{"compound": "TaAu5", "space_group": "C2/m", "system": "at 6 GPa", "method": "DFT-LDA", "calculated band gap [eV]": 0.00}
{"compound": "monoclinic Sb₂Te₂Se", "space_group": "No. 11", "method": "rev-vdW-DF2", "remark": "doubtful: it includes the strain energy of another functional's geometry", "formation energy [eV per atom]": -0.09}
{"compound": "L10 PtCo", "space_group": "No. 123", "system": "+1.2% strain applied along the [110] axis", "experimental value": "unstrained PtCo (P4/mmm): volume 13.34 Å³/atom (diffraction)", "method": "DFT (r2SCAN)", "volume [Å³ per atom]": 13.4}
{"compound": "hexagonal dimolybdenum nitride", "space_group": "No. 194", "experimental value": "Mo2N (I41/amd): volume 11.76 Å³/atom (diffraction)", "method": "revTPSS", "volume [Å³ per atom]": 12.0}
{"compound": "orthorhombic cadmium metastannate", "space_group": "No. 63", "method": "DFT (PBEsol)", "lowest optical phonon at the zone centre (negative if imaginary) [cm⁻¹]": 67.73}
{"compound": "monoclinic potassium fluoroselenite", "space_group": "No. 11", "method": "hybrid DFT (HSE06)", "lattice constant a [Å]": 4.535, "lattice constant b [Å]": 6.110, "lattice constant c [Å]": 7.380, "density [g/cm³]": 2.893, "mean distance to the nearest neighbour [Å]": 1.925, "β of the conventional cell [°]": 108.4}
{"compound": "chalcopyrite CuBSe₂", "system": "(100) biaxial strain, ε_∥ = -4.5%, ε_⊥ = 0", "method": "hybrid DFT (HSE06)", "mean distance to the nearest neighbour [Å]": 2.097, "shortest distance from Se to its first shell of neighbours [Å]": 2.016, "longest distance from Se to its first shell of neighbours [Å]": 2.029}
{"compound": "hexagonal NiSrP", "space_group": "No. 187", "system": "using the SrPtP cell parameters", "method": "HISS", "calculated band gap [eV]": 0.00}
{"compound": "cubic AlCoIrNb", "space_group": "No. 216", "method": "DFT (r2SCAN)", "density of states within about 0.2 eV of the Fermi level [states/eV per atom]": 0.165, "mean Fermi velocity [10⁵ m/s]": 1.763, "spin polarisation near the Fermi level [%]": 96.24, "largest spin moment on one atom [μB]": 1.724}
{"compound": "triclinic Al₂BeTe₃Se", "space_group": "No. 1", "system": "+1.5% strain applied along the [100] axis", "method": "DFT (PBEsol)", "volume [Å³ per atom]": 26.7}
{"compound": "rhombohedral InY₂S", "space_group": "No. 166", "system": "using the Sc₂InS cell parameters", "method": "hybrid DFT (HSE06)", "remark": "doubtful", "mean Fermi velocity [10⁵ m/s]": 5.290}
{"compound": "orthorhombic ordered Sn₀.₁₂₅Si₀.₈₇₅", "space_group": "No. 38", "system": "+0.75% strain applied along the [001] axis", "method": "DFT (r2SCAN)", "longest distance from Si to its first shell of neighbours [Å]": 2.537, "mean transverse strain [%]": -0.201}
{"compound": "Heusler SnPd₂Sc", "space_group": "No. 225", "experimental value": "resistivity 86.38 μΩ cm (polycrystal, 300 K, ac van der Pauw four-probe)", "method": "DFT (r2SCAN)", "resistivity at 300 K [μΩ cm]": 47.3}
{"compound": "CsBrI2", "space_group": "R-3m", "method": "vdW-DF-cx", "formation energy [eV per atom]": -1.35}
{"compound": "hexagonal titanium trialuminide", "space_group": "No. 194", "experimental value": "TiAl3 (I4/mmm): formation enthalpy -145.6 kJ/mol (300 K)", "method": "hybrid DFT (HSE06)", "formation energy [eV per atom]": -0.35}
{"compound": "tetragonal Na₂RbLiSe₂", "space_group": "No. 99", "method": "DFT (PBEsol)", "volume [Å³ per atom]": 27.3}
{"compound": "ScInNb2O8", "space_group": "P2", "method": "r2SCAN0", "calculated band gap [eV]": 5.99}
{"compound": "ZrTiZnN", "space_group": "P2/m", "method": "optPBE-vdW", "volume [Å³ per atom]": 15.0}
{"compound": "cubic Li₃PTe₄", "space_group": "No. 215", "method": "DD-r2SCANH", "calculated smallest direct gap [eV]": 2.799}
{"compound": "orthorhombic PbTi₂", "space_group": "No. 63", "method": "DFT (PBEsol)", "density of states within about 0.4 eV of the Fermi level [states/eV per atom]": 1.034}
{"compound": "rhombohedral BiK₂LiBr₆", "space_group": "No. 146", "method": "DFT (PBEsol)", "formation energy [eV per atom]": -1.44}
{"compound": "Sc2TiMnAu8", "space_group": "I4/mmm", "method": "DFT (r2SCAN)", "formation energy [eV per atom]": -0.64}
{"compound": "BiSbS2Te", "space_group": "P2/m", "method": "r2SCAN+D3(BJ)", "remark": "doubtful", "hole mass (harmonic mean over directions) [m_e]": 0.602}
{"compound": "orthorhombic Mg₃BeSe₂Te₂", "space_group": "No. 25", "method": "DFT (PBEsol)", "remark": "without LO-TO splitting", "highest zone-center phonon frequency [cm⁻¹]": 453}
{"compound": "tetragonal Hg₂LiBSe₄", "space_group": "No. 82", "system": "(001) in-plane biaxial strain of -1.5%", "method": "DFT (r2SCAN)", "lowest optical phonon at the zone centre (negative if imaginary) [cm⁻¹]": 27.69}
{"compound": "cubic Bi₃Rh₄Nb₄Sb", "space_group": "No. 215", "method": "DFT (PBEsol)", "bulk modulus [GPa]": 151}
{"compound": "orthorhombic WTi", "space_group": "No. 38", "method": "DFT (PBEsol)", "resistivity at 300 K [μΩ cm]": 31.0}
{"compound": "orthorhombic Pt₂IrCr₃Zr₆", "space_group": "No. 65", "method": "PET-OMat-S (machine-learned potential)", "transverse speed of sound in a polycrystal [km/s]": 2.258, "elastic Debye temperature [K]": 289.8}
{"compound": "orthorhombic GeCu₂O₄", "space_group": "No. 70", "system": "(110) biaxial strain, ε_∥ = +2%, ε_⊥ = 0", "method": "DFT (r2SCAN)", "lowest optical phonon at the zone centre (negative if imaginary) [cm⁻¹]": 110.7}
{"compound": "cubic Ra₂NaO₆I", "space_group": "No. 225", "method": "hybrid DFT (HSE06)", "formation energy [eV per atom]": -1.76}
{"compound": "AlN", "space_group": "F-43m", "system": "-0.5% uniaxial strain along [111]", "experimental value": "unstrained AlN (P63mc): volume 10.43 Å³/atom (diffraction)", "method": "DFT (PBEsol)", "volume [Å³ per atom]": 10.5}
{"compound": "Nb5Mo", "space_group": "Cmmm", "system": "-2.4% uniaxial strain along [010]", "method": "LDA (VWN)", "density of states within about 0.2 eV of the Fermi level [states/eV per atom]": 1.244}